First-principles data

| crystal | symmetry | system | method | remark | result | observed |
|---|---|---|---|---|---|---|
| K₂YO₆Br | #225 | in the K₂YO₆I lattice | r²SCAN | - | calculated minimum direct band gap 0.937 eV | - |
| Na4RaP2 | R-3m | -1% uniaxial strain along [1-100] | HSE | - | calculated minimum direct band gap 1.345 eV; E(ε) − E(0) 0.491 meV/atom; σ (uniaxial, tension positive) -0.600 GPa | - |
| CdMgSSe | #160 | (0001) biaxial strain, ε_∥ = +1.5%, ε_⊥ = 0 | DFT-LDA | - | calculated minimum direct band gap 1.074 eV | - |
| Pb3SnSTe3 | R3m | - | HSE | - | calculated minimum direct band gap 0.803 eV; hole effective mass (harmonic mean over directions) 0.132 m_e | - |
| Cs₂AgAuTiS₄ | #21 | at p = 2 GPa | HSE | - | calculated minimum direct band gap 2.772 eV | - |
| NaGaTe₂ | #115 | - | HSE12s | - | calculated minimum direct band gap 1.228 eV | - |
| Sr₂SnO₄ | #64 | (100) biaxial strain, ε_∥ = -3%, ε_⊥ = 0 | PBEsol+D3(BJ) | - | calculated minimum direct band gap 3.664 eV | unstrained Sr2SnO4 (Cmce): optical gap = 4.6 eV (roughly, at an unstated temperature, by optical absorption) |
| ScAuO₂ | #194 | +1% biaxial strain parallel to (0001) | GW (G₀W₀@PBE) | - | calculated minimum direct band gap 2.978 eV | - |
| Sr₂CdSb₂ | #36 | uniaxially strained by -1% along [001] | AM05 | - | calculated minimum direct band gap 0.683 eV | - |
| Zr3STe3Se2 | P1 | - | HSE06+D3(BJ) | doubtful | calculated minimum direct band gap 1.199 eV | - |
| Mo4S5Se3 | Cm | - | HISS+SOC | - | calculated minimum direct band gap 1.649 eV | - |
| NaLi₂BiBr₆ | #148 | - | PBEsol+D3 | - | calculated minimum direct band gap 3.553 eV | - |